Simulation summary

Crystal & Symmetry & Method & Volume per atom [Å³ per atom] & measured \\
\hline
Fe$_{4}$GeO$_{8}$ & P-6m2 & r2SCAN+U & 19.1 & - \\
Bi$_{4}$TeS$_{5}$ & P2$_{1}$/m & r2SCAN+rVV10 & 26.8 & - \\
Zn$_{2}$O(CN$_{2}$) & P-4m2 & r2SCAN+rVV10 & 12.3 & - \\
MoSbO5 & R-3m & r2SCAN+rVV10 & 15.0 & - \\
Sr2FeAuS4 & Pmm2 & DFT (r2SCAN) & 25.1 & - \\
Rb$_{2}$HgSn & Cmcm & DFT (r2SCAN) & 41.9 & - \\
MnF$_{2}$ (manganous fluoride) & Pa-3 & r2SCAN+U+rVV10 & 11.9 & MnF2 (P42/mnm): volume = 13.11 Å³/atom (diffraction) \\
EuNi$_{3}$N$_{3}$ & C2/c & r2SCAN+rVV10 & 11.4 & - \\
NiCrO$_{3}$ & R3c & r2SCAN+U & 9.4 & - \\
PdIn$_{2}$SiSe$_{6}$ & P-1 & r2SCAN+rVV10 & 26.9 & - \\
Cr2Au2C & P-3m1 & DFT (r2SCAN) & 13.7 & - \\
Sc2VON2 & P3m1 & DFT (r2SCAN) & 10.7 & - \\